Within GGA-PBEsol, CuAu-ordered In0.5Ga0.5P (P-4m2) (+2% biaxial strain in the (001) plane, other dimensions held) is found to have a mean electron mass of 0.06 electron masses. Measurements on In0.5Ga0.5P (alloy, F-43m) find an electron mass of 0.092 m_e (film, optically detected cyclotron resonance).